First-principles data

Al7BN8 [Cm], interstitial Na | the study of a defect (r2SCAN, against HSE06's band edges) | defect's formation energy in mid-gap, under the growth that favours it 3.66 eV | interstitial's formation energy in mid-gap, from its element 3.66 eV
PrY3In4(AsO4)8 [I-42m] | B3LYP (remark: 4f levels left out) | computed band gap 4.40 eV
AgSn8W7O32 [P1] | hybrid DFT (HSE06) | computed least direct gap 1.53 eV
Ca7Ag16ZnSe16 [Cm], no spin | r2SCANh | density 5.97 g/cm³
Ca3Au4(3-2-12) surface [R-3] | DFT (r2SCAN) (remark: perhaps lowered by a distortion) | surface energy 0.73 J/m²
Sr3W2O9(113) surface [C2/c] | DFT (r2SCAN) | surface energy 0.56 J/m²
Ti2Mn3Ge [R-3m] | DFT (r2SCAN) | energy of formation -0.27 eV per atom
Zn5Al2S8 [I-4m2] | an optimally tuned hybrid with spin-orbit coupling | computed band gap 4.28 eV
Pb4TeBr6 [Imm2], spin-paired calculation | r2SCAN+rVV10 | computed least direct gap 2.00 eV
TiFeGe [P-62m] | DFT (r2SCAN) | shear modulus 79 GPa | Young's modulus 200 GPa
RbMg(CO3)F [P-62m] | DFT (r2SCAN) | density 3.40 g/cm³ | energy above competing phases -12 meV/atom | cohesive energy 5.23 eV/atom
Mg2SnGeP4 [I-4], Fe-on-Sn substitution (Fe_{Sn}) | the study of a defect (r2SCAN, along one configuration coordinate) | width of the defect's emission band at half its height, at 300 K 0.26 eV | defect's Huang-Rhys factor 6.2
Sr4V3O10(001) surface [I4/mmm] | DFT (r2SCAN) | surface energy 0.71 J/m²
Ba3Bi2RuO9 [P-3c1] | DFT (r2SCAN) | volume 15.7 Å³ per atom
silver indium sulfide(110) surface [Pna2_1] | r2SCAN+rVV10 | surface energy 0.56 J/m²
NiGa3(NO2)4(NO3)16 [P1] | r2SCAN+rVV10 | energy of formation -0.43 eV per atom
Rb5DyO4 [Pbca] | DFT (r2SCAN) | volume 24.8 Å³ per atom
PbCd12Zn3Se16 [I-43m] | r2SCAN+rVV10 | bulk modulus 54 GPa
Mg3MnNi2 [Fd-3m] | DFT (r2SCAN) | energy of the cheapest swap of two unlike atoms 0.47 eV
TiMo3(112) surface [Immm] | the study of adsorption in HSE06+D4 (starting from r2SCAN's structures) | adsorption energy of H by HSE06+D4 -1.14 eV
delafossite LaCuO2 [R-3m] | DFT (r2SCAN) | volume 18.1 Å³ per atom [measured: volume 18.10 Å³/atom (diffraction)]
Ti2PdCu2 [P4/nmm] | DFT (r2SCAN) | net moment 0.00 μB per atom
TiTe5 [Cmcm], (041) surface | DFT (LDA) | work function 4.73 eV
CaNbO4(100) surface [P2_1/c] | DFT (r2SCAN) (remark: may be polar) | surface energy 0.90 J/m²
Zr3ZnGa3 [Cmcm] | DFT (r2SCAN) | energy of formation -0.60 eV per atom
Na4BaTi2Si10B2O30(100) surface [P-1] | DFT (r2SCAN) | ionization potential 6.55 eV
NaSmCoWO6 [P2_1] | r2SCAN+U+rVV10 | shear modulus 65 GPa | Young's modulus 171 GPa
Ni2TiSn [Fm-3m] | DFT (r2SCAN) | net moment 0.00 μB per atom
ZrAuAl2 [P4/mmm] | DFT (r2SCAN) | volume 17.4 Å³ per atom
NbPdGe [Pnma], (210) surface | DFT (r2SCAN) | work function 4.64 eV
MnFe2Co [I4/mmm] | DFT (r2SCAN) | largest atomic moment 3.55 μB | magnetisation 0.69 T | size of the spin polarisation at Fermi level 34 % | lead of parallel spins over the best other order -36 meV per magnetic atom
Zr5Sb3S(10-12) surface [P6_3/mcm] | r2SCAN+rVV10 | surface energy 1.37 J/m²